Formula & Symmetry & Functional & Formation energy per atom [eV atom⁻¹] & experiment \\
\hline
ScCoSi$_3$ & Cmmm & DFT (PBE) & -0.61 & - \\
rhombohedral YOF & R$\bar{3}$m & r2SCAN+D4 & -4.25 & formation enthalpy = -1235 kJ/mol (powder, 298 K, oxide melt drop solution calorimetry) \\
CsRbCl$_2$ & P4/mmm & r2SCAN+rVV10 & -2.31 & - \\
TiNb10Cu & P3m1 & r2SCAN meta-GGA & 0.04 & - \\